Calculated properties

Compound  Symmetry  Case  Theory  Remark  Result  experiment
Hf2TiN2  R3m  -  r2SCAN  -  total magnetic moment per atom 0.0 μ_B/atom  -
BaZnCl4 (barium zinc chloride)  I41/a, #88  temperature: 300  r²SCAN+rVV10  -  maximum directional lattice thermal conductivity at 300 K from the Boltzmann transport equation with r2SCAN 1.07 W/(m K); average LTC at 300 K excluding isotope scattering, from r2SCAN Boltzmann transport calculations 1.00 W/(m K); four-phonon contribution to the total scattering rate of heat-carrying phonons at 300 K (BTE, r2SCAN) 17.0 %; phonon mean free path at which the normalized cumulative κL reaches 0.5 (BTE with r2SCAN, T = 300 K) 16.7 nm; κ_lat along the a axis at 300 K from the phonon Boltzmann equation in r2SCAN 1.07 W/(m K); b-axis lattice thermal conductivity at 300 K from the Boltzmann transport equation with r2SCAN 1.07 W/(m K)  -
HgBi2 intermetallic  P-3m1, #164  (0001) face  PBEsol  perhaps lowered by a distortion  γ_surf 0.3 J/m^2  -
BaLu2O4 (barium lutetium oxide)  Pnma, #62  -  r2SCAN  -  maximum directional lattice thermal conductivity at 300 K from the Boltzmann transport equation with r2SCAN 10.96 W/(m K); r2SCAN gain in phonon thermal conductivity at 300 K with all elements monoisotopic 0.36 %  -
AlGeTe3  R-3, #148  -  r²SCAN+rVV10  -  compression modulus 29 GPa  -
benitoite (BaO9Si3Ti)  -  -  r²SCAN+rVV10  -  total magnetic moment per atom 0.0 μ_B/atom  -
Ba2PdGa7  P4mm  (110) surface  r2SCAN  -  γ_surf 0.8 J/m^2  -
AgIn3Sb2Te2  P-4m2, #115  temperature: 300  Boltzmann equation in the hybrid HSE06  k-mesh untested  direction-averaged lattice thermal conductivity κ_lat at 300 K from the HSE06 phonon BTE 3.44 W/(m K); lattice thermal conductivity along the least conductive direction at 300 K (BTE, HSE06) 2.35 W/(m K); ratio of maximum to minimum directional lattice thermal conductivity at 300 K from the Boltzmann transport equation with HSE06 1.69  -
Cl7F3Sb2  C2, #5  -  HSE06 with spin-orbit coupling where it matters, over all directions  -  conduction-band effective mass 0.80 m0  -
anhydrous lithium hydroxide  P4/nmm, #129  -  r2SCAN  -  mean atomic volume 9 A^3/atom  volume = 9.08 Å³/atom (diffraction)
MgHgSi2P4  I-4  -  r²SCAN+rVV10  -  mean atomic volume 21 A^3/atom  -
CN  Pnnm, #58  -  HSE06  -  total magnetic moment per atom 0.0 μ_B/atom  -
ZrSn7O16 (zirconium tin oxide)  Immm, #71  -  HSE06  -  mean atomic volume 12 A^3/atom  -
Ag2ZnIn2S5  C2221  temperature: 300, mass of: Ag, mass: 27.0  Boltzmann equation in r²SCAN, with Ag's mass set to 27  -  wave-like tunneling fraction of the lattice thermal conductivity at 300 K from the Boltzmann transport equation in r2SCAN with the mass of one element altered 12.13 %; four-phonon contribution to the total scattering rate of heat-carrying phonons at 300 K with one element's mass modified (BTE, r2SCAN) 30.4 %; Λ50 at 300 K (phonon BTE, r2SCAN, mass of one element changed) 58.3 nm; a-axis lattice thermal conductivity κ_lat at 300 K with mass substitution on one element (r2SCAN, phonon BTE) 2.14 W/(m K); κL along b at 300 K (r2SCAN, phonon BTE, modified mass for one element) 2.01 W/(m K); c-axis lattice thermal conductivity at 300 K from the Boltzmann transport equation in r2SCAN with the atomic mass of one element altered 2.26 W/(m K)  -
triiron silicide  Pm-3n, #223  -  r2SCAN  -  total magnetic moment per atom 1.9 μ_B/atom  Fe3Si (D0_3, Fm-3m): saturation moment per atom = 1.27 μB (6.5 K, bulk, prepared at 800 C)
Y3InS6 (yttrium indium sulfide)  Cmc21, #36  -  r2SCAN  -  modulus of elasticity in shear 32 GPa; Young's modulus E 82 GPa  -
Mg2CdS3  Fdd2  -  HSE06  -  calculated smallest direct band-gap energy Eg,dir 3.61 eV; bandgap calculated with spin–orbit coupling (SOC) 3.59 eV  -
LiSrIn4 intermetallic  Immm, #71  (001) face  r2SCAN  -  γ_surf 0.7 J/m^2  -
CaCu2O4  I41/a  -  r²SCAN+U  -  BTE-calculated LTC along the a axis at 300 K using r2SCAN+U 15.11 W/(m K); b-axis κL at 300 K from the phonon BTE with r2SCAN+U 15.11 W/(m K); lattice thermal conductivity along the c axis at 300 K (BTE, r2SCAN+U) 20.03 W/(m K); phonon thermal conductivity κph in the direction where it is highest, from the Boltzmann equation with r2SCAN+U at 300 K 20.03 W/(m K); phonon mean free path at 50% cumulative lattice thermal conductivity at 300 K (BTE, r2SCAN+U) 60.1 nm; average lattice thermal conductivity of the isotopically pure crystal at 300 K (BTE, r2SCAN+U) 16.96 W/(m K)  -
Y4Mg3Ir2  P2/m  (20-1) surface  r2SCAN  -  γ_surf 0.8 J/m^2  -
Y3MoO6  R-3  -  HSE06  -  total magnetic moment per atom 0.0 μ_B/atom  -
AgCd2GaS2Se2  Cm, #8  -  strained cells' levels (r²SCAN, without spin-orbit coupling)  -  electron deformation potential 3.8 eV  -
Ca3SbBO3  P63/mmc  -  r²SCAN+rVV10  -  maximum directional lattice thermal conductivity at 300 K from the Boltzmann transport equation with r2SCAN 3.49 W/(m K)  -
PdSbAs  P213  -  r²SCAN+rVV10  -  formation enthalpy -0.3 eV/atom  -
ZrNb3C4 (zirconium niobium carbide)  R-3m, #166  -  phonons alone in r²SCAN, at 300 K  -  r2SCAN electron mean free path at 300 K 3.4 nm  -
ordered Cd0.5Zn0.5Se0.5S0.5  R3m, #160  -  HSE06  -  calculated smallest direct band-gap energy Eg,dir 1.63 eV  Cd0.5Zn0.5Se0.5S0.5 (wurtzite, P63mc): band gap = 2.45 eV (film, 300 K, optical transmission)
SiAsS  P-1  (001) surface  r²SCAN+D4  -  ionization potential 5.5 eV  -
In2Te (indium telluride)  P-3m1, #164  (01-11) face  r²SCAN+rVV10  -  workfunction 3.8 eV  -
ZrAgZn intermetallic  P63/mmc, #194  -  phonons alone in r²SCAN, at 300 K  -  r2SCAN electron mean free path at 300 K 4.5 nm  -
lithium nickel vanadate  P4122, #91  (100) face  r²SCAN+U  -  γ_surf 1.0 J/m^2  -
Suzuki phase CdCl8Na6  -  -  an optimally tuned hybrid with spin-orbit coupling  -  calculated E_gap 7.9 eV  -
Sn4As3 (tin arsenide)  R-3m, #166  -  phonons alone in r²SCAN, at 300 K  -  r2SCAN electron mean free path at 300 K 8.6 nm  -